Calculated properties

## Ga$_2$Al$_2$BSb$_5$ (No. 160)
PET-OMat-S (machine-learned potential) results
C44: 27.82 GPa
Voigt-Reuss-Hill Poisson ratio ν$_{VRH}$: 0.259
empirical Vickers hardness estimate: 4.505 GPa
longitudinal wave velocity of the polycrystalline aggregate: 4.346 km s⁻¹
speed of sound (shear waves, polycrystal): 2.478 km s⁻¹
θ$_D$ from elastic constants: 270.7 K

## LaRu$_2$Si$_2$N (No. 139)
r²SCAN-L results
average volume per atom: 16.1 Å³/atom

## BeZnTeSe (Pmc21)
GW (G0W0@PBE) results
calculated band gap: 2.58 eV

## TiMo$_2$CN$_2$ (No. 107)
r²SCAN+SOC results
density of states N(E) averaged over approximately E$_F$ ± 0.2 eV: 0.349 states/eV per atom

## tantalum(IV) fluoride (No. 139), -2% biaxial strain in the (001) plane
r²SCAN+D3(BJ) results
density of states N(E) averaged over approximately E$_F$ ± 0.2 eV: 0.490 states/eV per atom
strain-induced change in total energy: 12.17 meV/atom
mean biaxial stress (tension positive): -7.581 GPa

## V$_5$Au (No. 65)
r2SCAN meta-GGA results
wavenumber of the lowest-lying optical phonon at the Brillouin zone centre (negative if imaginary): 118.6 cm^-1

## Mo$_2$AlRh (No. 123)
DFT (PBEsol) results
remark: without LO-TO splitting
highest phonon wavenumber at q = 0 (without LO–TO splitting): 324 cm^-1

## MgCd$_2$Hg$_2$Se$_5$ (No. 44)
DFT (PBEsol) results
average volume per atom: 28.0 Å³/atom

## Ba4SnSiS8 (Pm)
HSE06 hybrid DFT results
calculated lowest direct band-gap energy E$_{dir}$: 3.526 eV

## Cs$_2$ScLuS$_4$ (No. 164)
r2SCAN meta-GGA results
remark: without LO-TO splitting
highest phonon wavenumber at q = 0 (without LO–TO splitting): 338 cm^-1

## lanthanum sulfofluoride (No. 166)
CAM-B3LYP results
calculated band gap: 6.73 eV
lab value: LaSF (P4/nmm): optical gap 2.8 eV (at an unstated temperature)

## CdZn$_2$S$_2$Se (No. 119), on the lattice of MgZn2S2Se
HSE06 hybrid DFT results
calculated lowest direct band-gap energy E$_{dir}$: 2.586 eV

## SrYAlGa$_3$ (No. 160)
r2SCAN meta-GGA results
ΔH$_f$: -0.48 eV/atom

## Rb2Cs2OBr2 (I4/mmm)
DFT (PBEsol) results
arithmetic mean of the Voigt and Reuss shear moduli: 5.77 GPa
polycrystalline Young's modulus (Hill): 15.20 GPa
C11: 28.11 GPa
C12: 2.63 GPa
C13: 8.24 GPa

## In$_2$Ga$_2$SbAs$_3$ (No. 8)
HSE06 hybrid DFT results
electron effective mass: 0.03 m_e

## D022 WNi$_3$
rev-vdW-DF2 results
ΔH$_f$: -0.10 eV/atom